| Compound | Space group | System | lab value | Theory | Result |
|---|---|---|---|---|---|
| MnAlF5 | Cmcm | - | - | r2SCANh | band gap by r2SCANh 5.44 eV; excess of the least direct gap over the band gap by r2SCANh 0.00 eV |
| SnMgLaBr | P3̄m1 | - | - | HSE06 | calculated least direct gap 1.38 eV |
| Fe(OH)2 | P-3m1 | transition: Néel | - | r2SCAN | energy of disordered spins above the order 12 meV per spin; share of their size that disordered spins keep 100 %; change of pressure as the spins disorder 0.2 GPa |
| AcRbS₂ | R3̄m | - | - | PBE | calculated band gap 2.9 eV |
| Ni₃FeSi₂ | P3̄m1 | - | - | r2SCAN | density 7.35 g/cm³; energy above competing phases 76 meV/atom; cohesive energy 5.04 eV/atom; states at Fermi level 0.40 per eV per atom |
| B₃O₄NH₂ | C2 | - | - | HSE06 | calculated least direct gap 9.49 eV; density 2.96 g/cm³ |
| MoVTlCl₆ | P3m1 | - | - | r2SCAN+U | net moment 0.0 μB per atom |
| CuMnGe | R3m | - | - | r2SCAN | net moment 1.3 μB per atom |
| Mg₉La₂Li₈ | R3̄m | - | - | r2SCAN | energy of formation 0.0 eV per atom |
| InKTe₂ | I4/mcm | - | - | r2SCAN | volume 42 Å³ per atom |
| Rb2Te2 | P-62m | - | - | r2SCAN+rVV10 | net moment 0.0 μB per atom |
| CrO₂ (chromium dioxide) | R3̄m | - | CrO2 (tetragonal, P42/mnm): saturation moment per atom = 0.667 μB (low temperature) | r2SCAN+U | net moment 0.7 μB per atom |
| V₃CAs | Cmcm | - | volume = 12.21 Å³/atom (diffraction) | PBE | volume 12 Å³ per atom |
| AlThSi | P6̄m2 | - | - | r2SCAN | density 7.29 g/cm³; cohesive energy 5.32 eV/atom; states at Fermi level 0.952 per eV per atom |
| GaAuZn₂O₄ | P3̄m1 | - | - | r2SCAN | density 7.99 g/cm³; energy above competing phases 55 meV/atom; cohesive energy 4.03 eV/atom; states at Fermi level 0.012 per eV per atom |
| Mg₃Tm | P6₃/mmc | - | - | r2SCAN | density 4.14 g/cm³; energy above competing phases 10 meV/atom; states at Fermi level 0.81 per eV per atom |
| AuCuIBr | Cmme | - | - | r2SCAN+D3 | net moment 0.0 μB per atom |
| Cs3Hg4F12 | P4/mmm | - | - | r2SCAN | energy above competing phases 19 meV/atom |
| LaNaCs₂F₆ | Fm3̄m | - | - | PBE | net moment 0.0 μB per atom |
| SrWO4 | I-42m | - | - | r2SCAN | calculated band gap 5.1 eV |
| CaCu5-type Co₅La | P6/mmm | j: 1.1, double counting: fixed, kelvin: 600 | - | PBEsol+DMFT at 600 K with J = 1.1 eV and a fixed double counting | magnetic ions' share of the states at the poorer edge of the gap by DMFT, taken as 0 if there is no gap or a wide band sets it 0.0 % |
| Y12Co6Pb | Im-3 | - | - | r2SCAN | density 5.84 g/cm³; energy above competing phases 11 meV/atom; cohesive energy 4.42 eV/atom; states at Fermi level 0.51 per eV per atom |
| SrV2O6 | C2/m | - | - | r2SCAN+rVV10 | shear modulus 35 GPa; Young's modulus 85 GPa |
| MgAu2RhO4 | P2/m | - | - | PBEsol | energy of formation -1.1 eV per atom |